compound; symmetry; case; expt.; functional; remark; result
In₂SeS; R3m; ultrathin sheet, 1 layer; -; HSE06@PBE; -; calculated band gap 2.46 eV
Mg2Si; Fm-3m; P substituting for Si, 1 in 8; -; r2SCAN; -; "unit-cell parameter a 6.307 angstrom; mean dopant–neighbour distance over the 8 closest atoms 2.777 angstrom; volumetric strain based on volume per atom -1.000 %"
ZnHgCu₂; Pmmm; -; -; PET-MAD-S 1.6 (machine-learned potential); -; lowest ω_opt(Γ) (< 0 if imaginary) 83.48 1/cm
cadmium indium selenide; I-42m; (101) facet, 5.3 Å film; -; PET-MAD-S 1.6 (machine-learned potential); -; E_surf 0.47 J/m2
Sn₂SbCl; R-3m; -; -; PBE; -; V/N 30.7 Å³ per atom
magnesium metatitanate; -; neutral vacancy on the O sublattice in a sheet, 30-atom cell, from the pure elements; -; r2SCAN+D3(BJ)-ATM; doubtful: it includes the strain energy of another functional's geometry; formation energy 6.31 eV
NaCl-type lanthanum monotelluride; -; -; -; r2SCAN; -; electronic density of states near the Fermi level (within about 0.4 eV) 0.672 states/eV per atom
TiZrBa₂O₆; Fm-3m; neutral Zr self-interstitial, 30-atom cell; -; PBEsol; doubtful: the moment doesn't fit the electron count, so bands are partly filled on this k-mesh; "total spin moment ms of the cell 0.653 μB; largest atomic spin magnetic moment 0.093 μB"
CaFeCoP2; I-4m2; (100) surface, 5.7 Å film; -; PBE+D2; doubtful; electronic density of states near the Fermi level (within about 0.2 eV) 0.948 states/eV per atom
zinc-blende iron mononitride; -; -; volume = 9.99 Å³/atom (diffraction); r2SCAN; -; V/N 9.2 Å³ per atom
SnGeO₄; Cmmm; (100) facet, 12.9 Å film; -; TPSS; -; EA 7.10 eV
H₂MnO₂; -; ultrathin sheet; -; PBEsol; -; work function 1.89 eV
LAH; P-43m; -; LiAlH4 (P21/c): formation enthalpy = -116.3 kJ/mol (298.15 K); LDA; doubtful: it includes the strain energy of another functional's geometry; formation energy per atom -0.17 eV per atom
hcp rhenium; -; (10-11) facet, 10.5 Å film; -; LDA; doubtful: it includes the strain energy of another functional's geometry; E_surf 3.84 J/m2
Mo₄ZrHf; F-43m; -; -; PBE; -; V/N 18.2 Å³ per atom
PtZrSi; F-43m; (110) facet, 6.4 Å film; -; PET-OMAD-S (machine-learned potential); -; E_surf 2.06 J/m2
SnSi; Pmma; (100) surface, 8.4 Å film, hydrogen-capped; -; LDA; -; ionization potential (IP) 4.56 eV
Cd2AsPSe6; -; neutral Cd vacancy (site 2 of 2) in a sheet, 30-atom cell; -; PBEsol; -; work function 5.91 eV
WGeSi; I4mm; neutral N interstitial, 27-atom cell, from the pure elements; -; PBEsol; -; formation energy 1.92 eV
yttrium(III) oxide; R-3c; (0001) facet, 5.0 Å film; bulk Y2O3 (Ia-3): band gap = 5.5 eV; HSE06@PBE; -; calculated band gap 3.47 eV
spinel disodium molybdate; -; -; formation enthalpy = -368 kcal/mol (298 K); PBE; -; formation energy per atom -2.07 eV per atom
WC-type tantalum mononitride; -; (11-20) facet, 7.3 Å film; TaN (phase not stated): work function = 4.3 eV (film, approximate, gate metal); revPBE; -; work function 4.32 eV
ZrTiCN; P4mm; C-site Cl (next to 5 Ti and 1 Zr), 1 in 8; -; SCAN; -; electronic density of states near the Fermi level (within about 0.4 eV) 0.323 states/eV per atom
zirconium(IV) selenide; P2₁/c; Zr-site Ta, 12.5% Ta; -; r2SCAN; -; "unit-cell parameter a 6.432 angstrom; b-axis length 6.684 angstrom; cell parameter along the c axis 6.674 angstrom; mean dopant–neighbour distance over the 7 closest atoms 2.686 angstrom; volumetric strain based on volume per atom -0.952 %"